Band gap: theory against experiment

### hilgardite-type Ba2B5O9Cl
| source | value | notes |
|---|---|---|
| expt. | 6.56 eV | optical gap, powder, 300 K, UV-vis-NIR diffuse reflectance |
| DFT-HSE06 | 6.97 eV | calculated |
| DFT-r2SCAN | 5.86 eV | calculated |

### LaCoPO (P4/nmm)
| source | value | notes |
|---|---|---|
| expt. | 0 eV | metallic, no gap |
| DFT (LDA) | 0.00 eV | calculated |
| MS0 | 0.00 eV | calculated |
| DFT-HSE06 | 0.00 eV | calculated |
| DFT-PBEsol | 0.00 eV | calculated |
| DFT-r2SCAN | 0.00 eV | calculated |

### beta-Cs3Sb2Cl9
| source | value | notes |
|---|---|---|
| expt. | 2.98 eV | optical gap, orthorhombic beta phase, UV-vis diffuse reflectance |
| expt. | 2.86 eV | optical gap, orthorhombic beta phase, UV-vis absorption |
| r2SCAN+rVV10 | 2.47 eV | calculated |
| DFT-HSE06 | 2.93 eV | calculated |

### rhombohedral Po
| source | value | notes |
|---|---|---|
| expt. | 0 eV | β, simple rhombohedral, metallic, no gap |
| SG4 | 0.00 eV | calculated |
| PBEsol+SOC | 0.00 eV | calculated |
| DFT-PBEsol | 0.00 eV | calculated |
| DFT (LDA) | 0.00 eV | calculated |
| DFT-HSE06 | 0.00 eV | calculated |

### Ca2Si5N8 (Cc)
| source | value | notes |
|---|---|---|
| expt. | 4.96 eV | optical gap, roughly, at an unstated temperature, by diffuse reflection, on a powder |
| expt. | 4.44 eV | optical gap, monoclinic |
| DD-r2SCANH | 5.59 eV | calculated |
| DFT-r2SCAN | 3.80 eV | calculated |
| r2SCAN+rVV10 | 3.73 eV | calculated |
| DFT-HSE06 | 4.67 eV | calculated |
| GW (G₀W₀@r2SCAN) | 5.40 eV | calculated |

### Ce3Si2S8I (C2/c)
| source | value | notes |
|---|---|---|
| expt. | 2.92 eV | monoclinic |
| DFT-HSE06 | 3.54 eV | calculated |
| DFT-r2SCAN | 0.94 eV | calculated |

### C54 TiGe2 (Fddd)
| source | value | notes |
|---|---|---|
| expt. | 0 eV | metallic, no gap |
| DFT-PBEsol | 0.00 eV | calculated |
| rSCAN | 0.00 eV | calculated |
| DFT (LDA) | 0.00 eV | calculated |
| TPSS | 0.00 eV | calculated |
| DFT-HSE06 | 0.00 eV | calculated |

### 1H-CaAlSi (P-6m2)
| source | value | notes |
|---|---|---|
| expt. | 0 eV | a metal, no gap |
| PW91 | 0.00 eV | calculated |
| DFT-PBE | 0.00 eV | calculated |
| DFT-r2SCAN | 0.00 eV | calculated |
| PBE+rVV10L | 0.00 eV | calculated |
| DFT-PBEsol | 0.00 eV | calculated |